Simulation summary

| Compound | Symmetry | System | Theory | Remark | Result | measured |
|---|---|---|---|---|---|---|
| stannite-type SnHgCu2Se4 | - | magnesium atom occupying a copper lattice site, 1/8 substitution | hybrid DFT (HSE06) | - | calculated largest spacing between adjacent energy levels near the Fermi level 0.260 eV; calculated energy of the lowest unoccupied state relative to the highest occupied state 0.000 eV | undoped SnHgCu2Se4 (stannite, I-42m): band gap 0.17 eV (300 K, direct) |
| monoclinic magnesium tin oxide Mg3Sn5O8 | Pm | neutral vacant tin site (site 3 of 5), periodic cell with 32 atoms | r2SCAN+rVV10 | - | calculated largest spacing between adjacent energy levels near the Fermi level 0.625 eV; calculated energy of the lowest unoccupied state relative to the highest occupied state 0.000 eV | - |
| indium vanadate-V | - | yttrium atom occupying an indium lattice site, 1/4 substitution | DFT-LDA | - | calculated largest spacing between adjacent energy levels near the Fermi level 1.848 eV; calculated energy of the lowest unoccupied state relative to the highest occupied state 1.848 eV | - |
| orthorhombic ordered Cs2AuAs0.5Sb0.5 | Amm2 | germanium atom occupying an antimony lattice site, 1/4 substitution | DD-r2SCANH | - | calculated largest spacing between adjacent energy levels near the Fermi level 1.310 eV; calculated energy of the lowest unoccupied state relative to the highest occupied state 1.310 eV; total spin magnetic moment of the cell 1 μ_B; maximum local spin moment 0.243 μ_B | - |
| tetragonal iron vanadate | I-4m2 | nitrogen atom occupying an oxygen lattice site, 1/16 substitution | DFT-LDA | - | calculated largest spacing between adjacent energy levels near the Fermi level 0.401 eV; calculated energy of the lowest unoccupied state relative to the highest occupied state 0.401 eV | undoped FeVO4 (phase I, P-1): band gap 2.1 eV |
| chalcopyrite copper aluminum disulfide | - | lithium atom occupying a copper lattice site, 1/10 substitution | hybrid DFT (HSE06) | - | calculated largest spacing between adjacent energy levels near the Fermi level 3.249 eV; calculated energy of the lowest unoccupied state relative to the highest occupied state 3.249 eV | undoped CuAlS2 (chalcopyrite, I-42d): band gap 3.5 eV (direct) |
| triclinic lead cadmium tin telluride Pb3CdSn3Te7 | P1 | - | B1WC | doubtful: the cell may not be fully relaxed | calculated largest spacing between adjacent energy levels near the Fermi level 0.776 eV; calculated energy of the lowest unoccupied state relative to the highest occupied state 0.776 eV | - |
| tetragonal silver titanium selenide Ag4TiSe4 | I-4 | tellurium atom occupying a selenium lattice site, 1/20 substitution | DFT-LDA | - | calculated largest spacing between adjacent energy levels near the Fermi level 0.885 eV; calculated energy of the lowest unoccupied state relative to the highest occupied state 0.885 eV | - |
| InAl3P2As2 | P3m1 | Se substituting for P (next to 1 Al and 3 In), 1 in 18 | DD-r2SCANH | - | calculated largest spacing between adjacent energy levels near the Fermi level 2.115 eV; maximum local spin moment 0.042 μ_B | - |
| triclinic PtBr2I2 | P-1 | neutral vacant iodine site (site 1 of 2), periodic cell with 30 atoms | DD-RSH-CAM | doubtful | calculated largest spacing between adjacent energy levels near the Fermi level 0.818 eV; calculated energy of the lowest unoccupied state relative to the highest occupied state 0.818 eV | - |
| geikielite (magnesium titanate) | - | arsenic atom occupying an oxygen lattice site, 1/24 substitution | r2SCANh | - | calculated largest spacing between adjacent energy levels near the Fermi level 1.896 eV; calculated energy of the lowest unoccupied state relative to the highest occupied state 1.896 eV; total spin magnetic moment of the cell 1 μ_B; maximum local spin moment 0.413 μ_B | undoped MgTiO3 (R-3): band gap 3.7 eV (298 K) |
| monoclinic scandium copper gallium oxide ScCu4Ga3O8 | P2/m | silicon atom occupying a gallium lattice site (site 3 of 3), 1/6 substitution | hybrid DFT (HSE06) | - | calculated largest spacing between adjacent energy levels near the Fermi level 1.909 eV; calculated energy of the lowest unoccupied state relative to the highest occupied state 0.000 eV | - |
| cubic K4H3F | Pm-3m | - | WC | - | calculated largest spacing between adjacent energy levels near the Fermi level 3.317 eV; calculated energy of the lowest unoccupied state relative to the highest occupied state 3.317 eV | - |
| tetragonal barium bismuth oxide Ba5Bi2O2 | P4/mmm | neutral vacant barium site (14-fold site), periodic cell with 36 atoms | DFT (PBEsol) | - | calculated largest spacing between adjacent energy levels near the Fermi level 0.207 eV; calculated energy of the lowest unoccupied state relative to the highest occupied state 0.000 eV | - |
| RbNa2H3 | Immm | - | hybrid DFT (HSE06) | - | calculated largest spacing between adjacent energy levels near the Fermi level 4.074 eV; calculated energy of the lowest unoccupied state relative to the highest occupied state 4.074 eV | - |
| orthorhombic ordered W0.5Mo0.5S0.5Se1.5 | Pmm2 | chlorine atom occupying a sulfur lattice site, 1/8 substitution | DFT (PBEsol) | - | calculated largest spacing between adjacent energy levels near the Fermi level 0.728 eV; calculated energy of the lowest unoccupied state relative to the highest occupied state 0.000 eV | - |
| stannite-type HgCu2GeS4 | - | niobium atom occupying a mercury lattice site, 1/5 substitution | SOGGA | doubtful: the moment doesn't fit the electron count, so bands are partly filled on this k-mesh | calculated largest spacing between adjacent energy levels near the Fermi level 0.239 eV; calculated energy of the lowest unoccupied state relative to the highest occupied state 0.000 eV | undoped HgCu2GeS4 (high-temperature orthorhombic, Pmn21): band gap 1.6 eV |
| Mg2HgZn2Se5 | Cm | neutral O interstitial, 30-atom cell | M06-2X | - | calculated largest spacing between adjacent energy levels near the Fermi level 4.159 eV; calculated energy of the lowest unoccupied state relative to the highest occupied state 4.159 eV | - |
| Mg3CdZn2Te6 | Cm | neutral Cd-on-Mg antisite (site 3 of 3), 36-atom cell | GW (G₀W₀@r2SCAN) | - | calculated largest spacing between adjacent energy levels near the Fermi level 2.570 eV; calculated energy of the lowest unoccupied state relative to the highest occupied state 2.570 eV | - |
| monoclinic cesium calcium cadmium oxide Cs2CaCd2O4 | C2/m | - | DD-RSH-CAM | - | calculated largest spacing between adjacent energy levels near the Fermi level 4.038 eV; calculated energy of the lowest unoccupied state relative to the highest occupied state 4.038 eV | - |
| In3GaAl2P6 | Pm | neutral Ga-on-In antisite (site 2 of 3), 24-atom cell | WC | - | calculated largest spacing between adjacent energy levels near the Fermi level 1.272 eV; calculated energy of the lowest unoccupied state relative to the highest occupied state 1.272 eV | - |
| rhombohedral ordered Si0.5Ge0.5 | R3 | neutral interstitial hydrogen, periodic cell with 48 atoms | hybrid DFT (HSE06) | - | calculated largest spacing between adjacent energy levels near the Fermi level 0.639 eV; calculated energy of the lowest unoccupied state relative to the highest occupied state 0.000 eV | Si0.5Ge0.5 (alloy, amorphous): optical gap 1.43 eV (film, hydrogenated a-Si,Ge:H, about 50 at.% Ge, magnetron sputtered, Tauc plot) |
| Li2MgCoF6 | R3 | - | BLYP | doubtful | calculated largest spacing between adjacent energy levels near the Fermi level 1.175 eV | - |
| monoclinic ordered Sc0.4Ga0.4Al0.2N | C2/m | carbon atom occupying a nitrogen lattice site (next to 4 Ga and 2 Sc), 1/15 substitution | HLE16 | - | calculated largest spacing between adjacent energy levels near the Fermi level 1.538 eV; calculated energy of the lowest unoccupied state relative to the highest occupied state 0.000 eV | - |
| monoclinic ZnBa2Si2O7 | C2/c | - | hybrid DFT (HSE06) | - | calculated largest spacing between adjacent energy levels near the Fermi level 5.890 eV; calculated energy of the lowest unoccupied state relative to the highest occupied state 5.890 eV | - |
| W2S3Se | P1 | Cl substituting for S (site 2 of 3), 1 in 18 | r2SCAN+D3(BJ) | - | calculated largest spacing between adjacent energy levels near the Fermi level 1.064 eV; calculated energy of the lowest unoccupied state relative to the highest occupied state 0.000 eV | - |
| orthorhombic calcium tetraborate | Pmn21 | - | DFT (r2SCAN) | - | calculated largest spacing between adjacent energy levels near the Fermi level 7.112 eV; calculated energy of the lowest unoccupied state relative to the highest occupied state 7.112 eV | - |
| Zn3Mo2O9 | P21/m | - | hybrid DFT (HSE06) | - | calculated largest spacing between adjacent energy levels near the Fermi level 4.476 eV; calculated energy of the lowest unoccupied state relative to the highest occupied state 4.476 eV | - |
| orthorhombic barium tungsten oxide Ba2WO5 | Pnma | - | DD-r2SCANH | - | calculated largest spacing between adjacent energy levels near the Fermi level 5.185 eV; calculated energy of the lowest unoccupied state relative to the highest occupied state 5.185 eV | band gap 3.9 eV (powder, UV-vis diffuse reflectance) |
| SrSnO3 | Imma | P substituting for O (4-fold site), 4.17% P | HSEsol | - | calculated largest spacing between adjacent energy levels near the Fermi level 1.378 eV; calculated energy of the lowest unoccupied state relative to the highest occupied state 1.378 eV; total spin magnetic moment of the cell 1 μ_B; maximum local spin moment 0.471 μ_B | undoped SrSnO3 (orthorhombic perovskite, Pnma): band gap 4.27 eV (indirect) |
| orthorhombic magnesium zinc oxide Mg5ZnO6 | Pmmm | - | AK13 | - | calculated largest spacing between adjacent energy levels near the Fermi level 4.561 eV; calculated energy of the lowest unoccupied state relative to the highest occupied state 4.561 eV | - |
| monoclinic ordered TlBr0.6I0.4 | C2/m | - | rSCAN | - | calculated largest spacing between adjacent energy levels near the Fermi level 2.388 eV; calculated energy of the lowest unoccupied state relative to the highest occupied state 2.388 eV | - |